Calculations on zirconium molybdate (C2/c) (uniaxially strained by -1.5% along [001]) with r²SCAN+rVV10 yield an average volume per atom of 12.8 A^3/atom. Measurements on unstrained ZrMo2O8 (C2/c) find a volume of 13.00 Å³/atom (diffraction).
Calculations on CoFe8 (I4/mmm) with PBEsol yield an enthalpy of formation of 0.06 eV per atom.